Calculated properties

GGA-PBEsol predicts that monoclinic aluminum gallium oxide AlGa3O6 (Cm, no. 8) (+1% isotropic strain within the (010) plane) (remark: doubtful) has a hole effective mass (harmonic mean over directions) of 3.296 mₑ. GGA-PBE predicts that orthorhombic lanthanum cobalt oxide LaCoO3 (Imma, no. 74) (treated as non-magnetic) has a lattice constant a of 5.373 Å, a cell length b of 7.682 Å, a unit cell dimension c of 5.496 Å, a mass density of 7.202 g/cm^3 and a mean distance to the closest neighbouring atom of 2.041 Å. As measured, LaCoO3 (R-3c) has a density of 7280 kg/m³, or 7.28 g/cm³ (298 K, from lattice constants). GGA-PBE predicts that hexagonal molybdenum phosphide MoP (P-6m2, no. 187) has a mean density of states in a window of roughly ±0.2 eV centred on EF of 0.385 states/eV per atom and a mean Fermi speed of 6.273 10⁵ m/s. LDA gives a two-dimensional crystal of GeSSe a formation enthalpy of -0.2 eV atom⁻¹. r2SCAN+D3(BJ) predicts that Cd2Ti2P3Cl3 (C2/m) (remark: doubtful: it includes the strain energy of another functional's geometry) has a formation enthalpy of -0.8 eV atom⁻¹. vdW-DF-cx gives Cu2CN2 (I4/mmm) (-1.5% biaxial strain in the (100) plane) a lowest Γ-point phonon frequency excluding acoustic modes (imaginary reported as negative) of 61.48 cm-1. MACE-MPA-0 (machine-learned potential) gives tetragonal scandium platinum nickel silicide ScPtNiSi2 (I4mm, no. 107) a Hill shear modulus of 24.27 GPa, a Young's modulus E in the Hill approximation of 68.73 GPa, a stiffness matrix element C11 of 160.1 GPa, a stiffness matrix element C12 of 109.7 GPa, a stiffness matrix element C13 of 145.4 GPa and a stiffness matrix element C33 of 172.6 GPa. mBJ gives orthorhombic indium gallium zinc oxide InGaZnO4 (Imma, no. 74) (Imma starting geometry no. 1) a theoretical bandgap of 3.7 eV. When InGaZnO4 (phase not stated) is measured, the band gap is 3.4 eV. r2SCAN+rVV10 gives LiMn2O3 (C2/c) (remark: not the ground state) a magnetization M of 1.5 μ_B/atom. GGA-PBEsol gives orthorhombic SnGeO4 (Cmmm, no. 65) (shear strain of +3.6% between the [001] and [010] directions) (remark: without LO-TO splitting) a highest-frequency Γ mode without LO–TO splitting of 774 cm-1. GGA-PBEsol gives monoclinic Zr3Nb3CN5 (Cm, no. 8) a formation enthalpy of -1.5 eV atom⁻¹. GGA-PBE gives RbCu3HfSe4 (P-43m) (remark: doubtful: it includes the strain energy of another functional's geometry) a formation enthalpy of -0.6 eV atom⁻¹. GW (G0W0 from PBE) gives alpha-CsCl (Pm-3m) (-1.5% biaxial strain in the (111) plane) a theoretical minimum direct energy gap of 7.931 eV. In experiments on unstrained CsCl (Pm-3m), the band gap is 8.3 eV. SCAN predicts that La3Ti2AlO9 (P-3m1) (remark: doubtful: it includes the strain energy of another functional's geometry) has a formation enthalpy of -3.6 eV atom⁻¹. r2SCAN+D3(BJ) gives orthorhombic In4N3Sb (Pmm2, no. 25) (remark: doubtful) a mean density of states in a window of roughly ±0.2 eV centred on EF of 0.151 states/eV per atom. LDA gives rhombohedral silver tantalum oxide AgTaO3 (R-3c, no. 167) ([1-100] axis strained uniaxially by +1.5%) (remark: doubtful) an average electron effective mass of 0.44 mₑ.